Simulation summary

We ran r2SCAN+U+rVV10 on tetragonal potassium nickel chloride KNiCl₃ in I4/mcm, No. 140 and found that its magnetic moment is 0.00 μB/atom.
We ran HSE06 hybrid DFT on orthorhombic lutetium mercury fluoride Lu₂HgF₈ in Cmcm, No. 63 and found that its calculated VBM–CBM gap is 5.36 eV.
We ran r2SCAN meta-GGA on tetragonal Y-Sc-Fe compound YSc₂Fe₆ in I4₁/amd, No. 141 and found that its formation energy per atom is -0.08 eV atom⁻¹.
We ran r2SCAN+U on triclinic sodium manganese oxide Na₃Mn₂O₅ in P1̄, No. 2 and found that its mass per unit volume is 4.15 g/cm³ and its signed distance to the hull of all other phases (positive above) is 36 meV atom⁻¹.
When rhombohedral lithium copper scandium selenide LiCuSc₂Se₄ in R3m, No. 160 is calculated with HSE06 hybrid DFT, the calculated E_g^dir is 2.18 eV.
We ran PBE0 on monoclinic Lu₄B₂O₉ in Cm, No. 8 and found that its formation energy per atom is -3.33 eV atom⁻¹.
When cubic KBaGdWO₆ in F4̄3m, No. 216 is calculated with r2SCAN+rVV10, the magnetic moment is 0.70 μB/atom.
We ran r2SCAN meta-GGA on hexagonal Ti-Fe-Ga compound TiFe₆Ga₆ in P6/mmm, No. 191 and found that its cell volume per atom is 13.7 Å3/atom.
We ran r2SCAN+rVV10 on BaAg2S2 in P-3m1 and found that its formation energy per atom is -1.05 eV atom⁻¹.
When hexagonal Nb₆BS₃ in P6₃22, No. 182 is calculated with DFT-LDA, the cell volume per atom is 15.1 Å3/atom.
When orthorhombic lithium chromium oxide Li₂CrO₃ in Fddd, No. 70 is calculated with r2SCAN+U, the formation energy per atom is -2.23 eV atom⁻¹.
We ran HSE06 hybrid DFT on trigonal HgSb₂O₆ in P3̄1m, No. 162 and found that its calculated E_g^dir is 2.99 eV, its mass per unit volume is 7.50 g/cm³ and its signed distance to the hull of all other phases (positive above) is -34 meV atom⁻¹.
When tetragonal Lu₂BeB₂O₇ in P4̄2₁m, No. 113 is calculated with HSE06 hybrid DFT, the calculated VBM–CBM gap is 7.12 eV.
When monoclinic copper tin sulfide Cu₂SnS₃ in Cc, No. 9 is calculated with r2SCAN+rVV10, the mass per unit volume is 4.80 g/cm³, the signed distance to the hull of all other phases (positive above) is 21 meV atom⁻¹, the E_coh per atom is 3.92 eV atom⁻¹ and the electronic DOS g(E_F) is 0.01 per eV per atom. Experiment gives Cu2SnS3 (Cc) a density of 4.708 g/cm³ (monoclinic, X-ray density).
When orthorhombic Mn-Be compound MnBe₃ in Cmmm, No. 65 is calculated with DFT (PBE), the bulk elastic modulus is 148 GPa.
We ran r2SCAN+rVV10 on hexagonal potassium silver telluride KAgTe in P6₃/mmc, No. 194 and found that its cell volume per atom is 30.7 Å3/atom.
We ran DFT (PBE) on L10 PtZn and found that its cell volume per atom is 14.6 Å3/atom. Experiment gives it a volume of 14.40 Å³/atom (diffraction).
When monoclinic RbRuBrF₅ in P2₁/m, No. 11 (transition: Néel) is calculated with r2SCAN+rVV10 fit to orders, Monte Carlo, the Néel point from a spin-model fit to magnetic orders is 38 K.
When tetragonal potassium bismuth iron oxide KBiFe₂O₅ in P4/mmm, No. 123 is calculated with PBE with spin-orbit coupling in second variation, the orbital part of the moment on the most strongly magnetic atom with the Perdew-Burke-Ernzerhof functional is 0.024 μ_B.
We ran r2SCAN meta-GGA on Mo2SeI2 in P1 and found that its magnetic moment is 0.00 μB/atom.
When trigonal zinc indium sulfide Zn₃In₂S₆ in P3m1, No. 156 is calculated with HSE06 hybrid DFT, the calculated E_g^dir is 1.14 eV. In experiments on Zn3In2S6 (P3m1), the band gap is 2.8 eV (optical absorption).
We ran DFT (PBE) on Na6LiF7 in R-3 and found that its cell volume per atom is 12.4 Å3/atom.
We ran r2SCAN+rVV10 on hexagonal potassium yttrium sulfide KYS₂ in P6₃/mmc, No. 194 and found that its magnetic moment is 0.00 μB/atom.
When tetragonal silver mercury indium telluride Ag₃Hg₂In₃Te₈ in P4̄, No. 81 is calculated with r2SCAN+rVV10, the formation energy per atom is -0.28 eV atom⁻¹.
We ran HSE06 hybrid DFT on cubic lanthanum copper sulfide LaCuS₂ in Pa3̄, No. 205 and found that its calculated VBM–CBM gap is 2.82 eV.
We ran HSE06 hybrid DFT on monoclinic Bi₂PtO₂Br₄ in P2₁/m, No. 11 and found that its calculated VBM–CBM gap is 2.16 eV.
When tetragonal cesium nickel oxide Cs₂NiO₂ in I4/mmm, No. 139 is calculated with r2SCAN meta-GGA, the magnetic moment is 0.00 μB/atom.
We ran r2SCAN meta-GGA on FeNiPdPt in Pmmm and found that its formation energy per atom is -0.21 eV atom⁻¹.
When trigonal lithium copper iodide LiCuI₂ in P3m1, No. 156 is calculated with HSE06 hybrid DFT, the calculated VBM–CBM gap is 3.25 eV.
We ran DFT (PBE) on trigonal GeSb₂O₆ in P312, No. 149 and found that its calculated VBM–CBM gap is 1.66 eV.
We ran r2SCAN meta-GGA on monoclinic strontium niobium oxide SrNb₂O₆ in P2₁/c, No. 14 and found that its formation energy per atom is -3.13 eV atom⁻¹.
When tetragonal calcium palladium fluoride CaPdF₄ in I4/mcm, No. 140 is calculated with HSE06 hybrid DFT, the formation energy per atom is -2.75 eV atom⁻¹.